DFT results

Mg10Si3O18H4 (Pnn2) was studied in revPBE, where its isotropic shear modulus equals 81.2 GPa, its effective isotropic Young modulus Y equals 201 GPa, its isotropic transverse contraction ratio equals 0.236, its single-crystal elastic constant C11 equals 235 GPa, its single-crystal elastic constant C12 equals 54.4 GPa and its single-crystal elastic constant C13 equals 82.8 GPa. In experiments on Mg10Si3O18H4 (superhydrous B, Pnnm), the shear modulus is 96.99 GPa (Hill average of single-crystal elastic constants) and the Poisson's ratio is 0.24 (Hill average of single-crystal elastic constants). chalcopyrite AlCuS2 was studied in r2SCAN+D4, where its isotropic shear modulus equals 38.2 GPa, its effective isotropic Young modulus Y equals 101 GPa, its isotropic transverse contraction ratio equals 0.316, its single-crystal elastic constant C11 equals 121 GPa, its single-crystal elastic constant C12 equals 72.9 GPa and its single-crystal elastic constant C13 equals 76.7 GPa. Within r2SCAN+D3, L12 Al3Sc is found to have an isotropic shear modulus of 84.2 GPa, an effective isotropic Young modulus Y of 196 GPa, an isotropic transverse contraction ratio of 0.165, a single-crystal elastic constant C11 of 205 GPa, a single-crystal elastic constant C12 of 43.9 GPa and a single-crystal elastic constant C13 of 43.9 GPa. When it is measured, the shear modulus is 68 GPa, the Young's modulus is 166 GPa (L1_2, 298 K) and the Poisson's ratio is 0.22 (L1_2, 298 K). Within vdW-DF-cx, KAl3(SO4)2(OH)6 (R-3m) is found to have an isotropic shear modulus of 52.6 GPa, an effective isotropic Young modulus Y of 123 GPa, an isotropic transverse contraction ratio of 0.171, a single-crystal elastic constant C11 of 185 GPa, a single-crystal elastic constant C12 of 45.7 GPa and a single-crystal elastic constant C13 of 24.4 GPa. Within OFR2, B20 CoSi (P213) is found to have an isotropic shear modulus of 126 GPa, an effective isotropic Young modulus Y of 324 GPa, an isotropic transverse contraction ratio of 0.280, a single-crystal elastic constant C11 of 410 GPa, a single-crystal elastic constant C12 of 163 GPa and a single-crystal elastic constant C13 of 163 GPa. When CoSi (P213) is measured, the C11 is 345.3 GPa (single crystal, 300 K) and the C12 is 131.3 GPa (single crystal, 300 K). InSb-I was studied in revPBE+D3, where its isotropic shear modulus equals 19.7 GPa, its effective isotropic Young modulus Y equals 51.3 GPa, its isotropic transverse contraction ratio equals 0.300, its single-crystal elastic constant C11 equals 59.5 GPa, its single-crystal elastic constant C12 equals 34.3 GPa and its single-crystal elastic constant C13 equals 34.3 GPa. In experiments on InSb (F-43m), the shear modulus is 24.2 GPa (zincblende, isotropic polycrystal average), the Young's modulus is 61.9 GPa (zincblende, isotropic polycrystal average), the Poisson's ratio is 0.298 (isotropic average of measured elastic constants), the C11 is 67 GPa (zincblende, single crystal, 298 K, adiabatic) and the C12 is 37.88 GPa (zinc blende). matlockite-type SrClF (P4/nmm) was studied in PBE, where its isotropic shear modulus equals 22.7 GPa, its effective isotropic Young modulus Y equals 58.7 GPa, its isotropic transverse contraction ratio equals 0.292, its single-crystal elastic constant C11 equals 81.8 GPa, its single-crystal elastic constant C12 equals 25.2 GPa and its single-crystal elastic constant C13 equals 36.6 GPa. Measurements on it find a C11 of 93.8 GPa (ultrasonic and Brillouin scattering) and a C12 of 29.6 GPa (ultrasonic and Brillouin scattering). Within LDA, Be (P63/mmc) is found to have an isotropic shear modulus of 168 GPa, an effective isotropic Young modulus Y of 353 GPa, an isotropic transverse contraction ratio of 0.0531, a single-crystal elastic constant C11 of 334 GPa, a single-crystal elastic constant C12 of 31.3 GPa and a single-crystal elastic constant C13 of 12.3 GPa. Experiment gives it a shear modulus of 147 GPa, a Young's modulus of 290 GPa (293 K), a Poisson's ratio of 0.08, a C11 of 292.3 GPa (hcp, single crystal, 298 K), a C12 of 26.7 GPa (hcp, single crystal) and a C13 of 14 GPa (single crystal, 300 K). Within r2SCANh, YAlO3 (Pnma) is found to have an isotropic shear modulus of 129 GPa, an effective isotropic Young modulus Y of 322 GPa, an isotropic transverse contraction ratio of 0.250, a single-crystal elastic constant C11 of 324 GPa, a single-crystal elastic constant C12 of 140 GPa and a single-crystal elastic constant C13 of 134 GPa. Within PBEsol, AlSmO3 perovskite is found to have an isotropic shear modulus of 117 GPa, an effective isotropic Young modulus Y of 291 GPa, an isotropic transverse contraction ratio of 0.248, a single-crystal elastic constant C11 of 289 GPa, a single-crystal elastic constant C12 of 107 GPa and a single-crystal elastic constant C13 of 120 GPa. In experiments on it, the shear modulus is 123 GPa (perovskite, isotropic aggregate). Tl3AsSe3 (R3m) was studied in r2SCAN+D3, where its isotropic shear modulus equals 7.19 GPa, its effective isotropic Young modulus Y equals 19.5 GPa, its isotropic transverse contraction ratio equals 0.356, its single-crystal elastic constant C11 equals 31.2 GPa, its single-crystal elastic constant C12 equals 16.4 GPa and its single-crystal elastic constant C13 equals 19.1 GPa. When it is measured, the C11 is 33.9 GPa (acoustic velocity). Within r2SCAN+rVV10, blythite (Mn5Si3O12) is found to have an isotropic shear modulus of 44.7 GPa, an effective isotropic Young modulus Y of 123 GPa and an isotropic transverse contraction ratio of 0.376. Within vdW-DF3-opt2, NaI (Fm-3m) is found to have an isotropic shear modulus of 10.1 GPa, an effective isotropic Young modulus Y of 25.5 GPa, an isotropic transverse contraction ratio of 0.260, a single-crystal elastic constant C11 of 38.3 GPa, a single-crystal elastic constant C12 of 7.4 GPa and a single-crystal elastic constant C13 of 7.4 GPa. As measured, it has a shear modulus of 8.59 GPa (NaCl structure, polycrystal, 298 K, Voigt-Reuss-Hill average of single-crystal constants, from single-crystal elastic constants), a Young's modulus of 22 GPa, a Poisson's ratio of 0.28 (single crystal, 300 K, isotropic average of handbook single-crystal elastic constants), a C11 of 29.31 GPa (single crystal, 293 K, ultrasonic) and a C12 of 9 GPa (single crystal). frankdicksonite (BaF2) was studied in HSE06, where its isotropic shear modulus equals 25.7 GPa, its effective isotropic Young modulus Y equals 67.0 GPa, its isotropic transverse contraction ratio equals 0.306, its single-crystal elastic constant C11 equals 92.4 GPa, its single-crystal elastic constant C12 equals 40.1 GPa and its single-crystal elastic constant C13 equals 40.1 GPa. In experiments on it, the shear modulus is 25.1 GPa (fluorite), the Young's modulus is 65.8 GPa, the Poisson's ratio is 0.31 (cubic, polycrystal, 293 K), the C11 is 90.7 GPa (293 K) and the C12 is 41.57 GPa (single crystal, 298 K). Within PBE+U, hauerite (MnS2) (Pa-3) is found to have an isotropic shear modulus of 32.0 GPa, an effective isotropic Young modulus Y of 81.4 GPa, an isotropic transverse contraction ratio of 0.273, a single-crystal elastic constant C11 of 104 GPa, a single-crystal elastic constant C12 of 38.0 GPa and a single-crystal elastic constant C13 of 38.0 GPa. AlB2-type CrB2 (P6/mmm) was studied in r2SCAN+D4, where its isotropic shear modulus equals 206 GPa, its effective isotropic Young modulus Y equals 478 GPa, its isotropic transverse contraction ratio equals 0.161, its single-crystal elastic constant C11 equals 635 GPa, its single-crystal elastic constant C12 equals 93.6 GPa and its single-crystal elastic constant C13 equals 72.9 GPa. Measurements on it find a shear modulus of 175 GPa (single crystal, 300 K, rectangular parallelepiped resonance), a Young's modulus of 540 GPa, a Poisson's ratio of 0.206 (single crystal, 300 K, rectangular parallelepiped resonance), a C11 of 583.7 GPa (single crystal, 300 K, rectangular parallelepiped resonance), a C12 of 117.3 GPa (single crystal, 300 K, rectangular parallelepiped resonance) and a C13 of 119.7 GPa (single crystal, 300 K, rectangular parallelepiped resonance). awaruite (Ni3Fe) was studied in HSE06+D3, where its isotropic shear modulus equals 109 GPa, its effective isotropic Young modulus Y equals 277 GPa, its isotropic transverse contraction ratio equals 0.269, its single-crystal elastic constant C11 equals 280 GPa, its single-crystal elastic constant C12 equals 160 GPa and its single-crystal elastic constant C13 equals 160 GPa. Measurements on it find a C11 of 250.8 GPa (rectangular parallelepiped resonance) and a C12 of 148 GPa (298 K). Within RPBE, ilmenite (TiFeO3) is found to have an isotropic shear modulus of 55.9 GPa, an effective isotropic Young modulus Y of 149 GPa, an isotropic transverse contraction ratio of 0.335, a single-crystal elastic constant C11 of 269 GPa, a single-crystal elastic constant C12 of 136 GPa and a single-crystal elastic constant C13 of 91.6 GPa. rock-salt RbBr (Fm-3m) was studied in revTPSS, where its isotropic shear modulus equals 6.27 GPa, its effective isotropic Young modulus Y equals 15.9 GPa, its isotropic transverse contraction ratio equals 0.271, its single-crystal elastic constant C11 equals 27.0 GPa, its single-crystal elastic constant C12 equals 3.9 GPa and its single-crystal elastic constant C13 equals 3.9 GPa. As measured, it has a shear modulus of 6.46 GPa (NaCl structure, polycrystal, 298 K, Voigt-Reuss-Hill average of single-crystal constants, from single-crystal elastic constants), a Young's modulus of 16.71 GPa (NaCl structure, polycrystal, 298 K, Voigt-Reuss-Hill average of single-crystal constants, from single-crystal elastic constants), a Poisson's ratio of 0.298 (rock salt, single crystal, 295 K, Hill average of single-crystal constants, ultrasonic pulse), a C11 of 31.7 GPa (single crystal, 298 K, adiabatic) and a C12 of 4.93 GPa (fcc, single crystal, 300 K, adiabatic, ultrasonic). Be4B (beryllium boride) (P4/nmm) was studied in r2SCAN+D4, where its isotropic shear modulus equals 163 GPa, its effective isotropic Young modulus Y equals 354 GPa, its isotropic transverse contraction ratio equals 0.0856, its single-crystal elastic constant C11 equals 391 GPa, its single-crystal elastic constant C12 equals -17.7 GPa and its single-crystal elastic constant C13 equals 50.5 GPa. In the lab, it shows a shear modulus of 135 GPa (ceramic, contains BeO and BeB2 impurities, some porosity) and a Poisson's ratio of 0.094 (ceramic, 1.5% voids). Ca2Fe2O5 (calcium iron oxide) (Pnma) was studied in r2SCAN+rVV10, where its isotropic shear modulus equals 59.0 GPa, its effective isotropic Young modulus Y equals 155 GPa, its isotropic transverse contraction ratio equals 0.317, its single-crystal elastic constant C11 equals 212 GPa, its single-crystal elastic constant C12 equals 97.8 GPa and its single-crystal elastic constant C13 equals 99.3 GPa. mullite-type Ga4Bi2O9 was studied in LDA, where its isotropic shear modulus equals 55.6 GPa, its effective isotropic Young modulus Y equals 141 GPa, its isotropic transverse contraction ratio equals 0.273, its single-crystal elastic constant C11 equals 134 GPa, its single-crystal elastic constant C12 equals 78.5 GPa and its single-crystal elastic constant C13 equals 63.0 GPa. rhombohedral AlLaO3 (R-3c) was studied in optB86b-vdW, where its isotropic shear modulus equals 95.3 GPa, its effective isotropic Young modulus Y equals 245 GPa, its isotropic transverse contraction ratio equals 0.287, its single-crystal elastic constant C11 equals 328 GPa, its single-crystal elastic constant C12 equals 144 GPa and its single-crystal elastic constant C13 equals 99.8 GPa. In experiments on AlLaO3 (R-3c), the C11 is 337 GPa (Brillouin scattering and ultrasound), the C12 is 151 GPa (Brillouin scattering and ultrasound) and the C13 is 93 GPa (Brillouin scattering and ultrasound). Within HSEsol, rock-salt HfN (Fm-3m) is found to have an isotropic shear modulus of 179 GPa, an effective isotropic Young modulus Y of 448 GPa, an isotropic transverse contraction ratio of 0.254, a single-crystal elastic constant C11 of 662 GPa, a single-crystal elastic constant C12 of 123 GPa and a single-crystal elastic constant C13 of 123 GPa. Measurements on HfN (Fm-3m) find a shear modulus of 202 GPa (cubic), a Young's modulus of 498 GPa (rock salt, orientation average from single-crystal elastic constants), a Poisson's ratio of 0.25 (cubic), a C11 of 679 GPa (295 K, neutron scattering) and a C12 of 119 GPa (rock salt). Within vdW-DF3-opt2, SnHf2C MAX phase is found to have an isotropic shear modulus of 90.2 GPa, an effective isotropic Young modulus Y of 225 GPa, an isotropic transverse contraction ratio of 0.245, a single-crystal elastic constant C11 of 252 GPa, a single-crystal elastic constant C12 of 69.3 GPa and a single-crystal elastic constant C13 of 106 GPa. In the lab, SnHf2C (P63/mmc) shows a Young's modulus of 237 GPa. yttrium iron garnet (Fe5Y3O12) was studied in RPBE, where its isotropic shear modulus equals 62.2 GPa, its effective isotropic Young modulus Y equals 162 GPa, its isotropic transverse contraction ratio equals 0.298, its single-crystal elastic constant C11 equals 213 GPa, its single-crystal elastic constant C12 equals 93.2 GPa and its single-crystal elastic constant C13 equals 93.2 GPa. Measurements on it find a shear modulus of 78.33 GPa (garnet, 293 K, Hill average of single-crystal elastic constants, ultrasonic pulse), a Young's modulus of 200 GPa (garnet), a Poisson's ratio of 0.29, a C11 of 268 GPa (298 K, ultrasonic velocities) and a C12 of 110.6 GPa (garnet, 298 K). zircon-type CrYO4 was studied in r2SCAN+U, where its isotropic shear modulus equals 50.0 GPa, its effective isotropic Young modulus Y equals 134 GPa, its isotropic transverse contraction ratio equals 0.338, its single-crystal elastic constant C11 equals 229 GPa, its single-crystal elastic constant C12 equals 63.1 GPa and its single-crystal elastic constant C13 equals 90.3 GPa. NaOsO3 (Pnma) was studied in PBE0, where its isotropic shear modulus equals 105 GPa, its effective isotropic Young modulus Y equals 261 GPa, its isotropic transverse contraction ratio equals 0.246, its single-crystal elastic constant C11 equals 305 GPa, its single-crystal elastic constant C12 equals 77.4 GPa and its single-crystal elastic constant C13 equals 147 GPa. Within HSE06, rock-salt AgCl (Fm-3m) is found to have an isotropic shear modulus of 8.20 GPa, an effective isotropic Young modulus Y of 23.1 GPa, an isotropic transverse contraction ratio of 0.407, a single-crystal elastic constant C11 of 53.9 GPa, a single-crystal elastic constant C12 of 35.4 GPa and a single-crystal elastic constant C13 of 35.4 GPa. Experiment gives it a shear modulus of 8.1 GPa (rock salt, 300 K, Hill average of single-crystal constants, ultrasonic pulse), a Young's modulus of 20 GPa, a Poisson's ratio of 0.414 (isotropic average of measured elastic constants), a C11 of 60.1 GPa (NaCl type, single crystal, 298 K) and a C12 of 36.2 GPa (NaCl type, single crystal, 298 K). Within PBE+D3, rock-salt NaBr (Fm-3m) is found to have an isotropic shear modulus of 13.6 GPa, an effective isotropic Young modulus Y of 34.1 GPa, an isotropic transverse contraction ratio of 0.258, a single-crystal elastic constant C11 of 51.8 GPa, a single-crystal elastic constant C12 of 9.3 GPa and a single-crystal elastic constant C13 of 9.3 GPa. As measured, it has a shear modulus of 11.6 GPa, a Young's modulus of 28 GPa (cubic, polycrystal, 293 K), a Poisson's ratio of 0.26 (cubic, polycrystal, 293 K), a C11 of 39.7 GPa (300 K) and a C12 of 9.7 GPa (rock-salt, single crystal, 293 K). Within r2SCAN+D3, cubic perovskite SrGeO3 is found to have an isotropic shear modulus of 140 GPa, an effective isotropic Young modulus Y of 341 GPa, an isotropic transverse contraction ratio of 0.213, a single-crystal elastic constant C11 of 343 GPa, a single-crystal elastic constant C12 of 126 GPa and a single-crystal elastic constant C13 of 126 GPa. InVO4 (indium vanadium oxide) (Cmcm) was studied in vdW-DF3-opt2, where its isotropic shear modulus equals 41.5 GPa, its effective isotropic Young modulus Y equals 106 GPa, its isotropic transverse contraction ratio equals 0.279, its single-crystal elastic constant C11 equals 200 GPa, its single-crystal elastic constant C12 equals 63.3 GPa and its single-crystal elastic constant C13 equals 72.0 GPa.